{"formula": "ordered WS0.25Se1.75", "sg": "P3m1", "case": "under biaxial strain of +2.4% in the (0001) plane, other dimensions fixed", "xc": "LDA", "m_e* [m_0]": 0.46}
{"formula": "Rb4PtNiH4", "sg": "P4/mmm", "xc": "PBEsol", "volume [Å³/atom]": 21.9}
{"formula": "ZrSi", "sg": "Cmmm", "xc": "PBEsol", "volume [Å³/atom]": 17.7, "expt.": "ZrSi (Cmcm): volume = 17.49 Å³/atom (diffraction)"}
{"formula": "LiCrS2", "sg": "C2/m", "case": "+1.6% equibiaxial strain in (001)", "xc": "HSE06", "maximum local spin moment [Bohr magnetons]": 2.992, "expt.": "unstrained LiCrS2 (P-3m1): ordered moment = 2.26 μB (powder, for Cr, neutron diffraction)"}
{"formula": "ZrSe2", "case": "2D sheet", "xc": "HSEsol", "theoretical smallest direct gap [eV]": 1.825}
{"formula": "AlGaAs2", "sg": "P-4m2", "case": "+1.6% biaxial strain in the (001) plane, other dimensions held", "xc": "PBEsol", "remark": "without LO-TO splitting", "highest Γ-point phonon frequency [cm^-1]": 371}
{"formula": "ZnSnO2", "sg": "P4/nmm", "case": "under 16 GPa pressure", "xc": "r2SCAN+rVV10", "theoretical energy gap [eV]": 0.44}
{"formula": "TaGaP", "sg": "P-62m", "xc": "MACE-MPA-0 (machine-learned potential)", "volume [Å³/atom]": 15.8}
{"formula": "HfVO4", "sg": "Pc", "xc": "SevenNet-0 (machine-learned potential)", "Voigt–Reuss–Hill shear modulus [GPa]": 63.32, "isotropic Young's modulus in the Voigt–Reuss–Hill (VRH) scheme [GPa]": 170.9, "Poisson's ratio (Hill)": 0.350, "v_L (polycrystal) [km/s]": 6.094, "v_t (polycrystal) [km/s]": 2.930, "Debye temperature from elastic constants [K]": 440.8}
{"formula": "YScB2N4", "sg": "Cm", "xc": "LDA", "formation enthalpy [eV atom⁻¹]": -1.26}
{"formula": "InAl3NAs3", "sg": "Cm", "xc": "optB88-vdW", "DOS within ~0.4 eV of E_F [states/eV per atom]": 0.055}
{"formula": "rock-salt CaSe", "sg": "Fm-3m", "case": "+1.2% uniaxial strain along [111]", "xc": "LDA", "elastic strain energy [meV per atom]": 0.867, "tension-positive uniaxial stress [GPa]": 0.947}